| Crystal | Space group | Case | experimental value | Functional | Calculated direct band gap [eV] |
|---|---|---|---|---|---|
| ordered Mg0.2Zn0.8O | I-4 | - | Mg0.2Zn0.8O (alloy, Fm-3m): smallest direct gap = 4.73 eV (film, abstract says band gap) | LDA | 1.372 |
| Ba2ScSbO6 | Fm-3m | - | band gap = 4.2 eV (powder, diffuse reflectance) | HSE06 | 5.359 |
| 2H-WS2 | - | uniaxial strain ∥ [11-20]: +1.5% | unstrained WS2 (P63/mmc): smallest direct gap = 2.0 eV (300 K, A exciton transition energy, exciton binding not added) | GFN1-xTB (tight binding) | 2.045 |
| BeZn3TeS3 | R3m | - | - | GW (G0W0@r2SCAN) | 2.794 |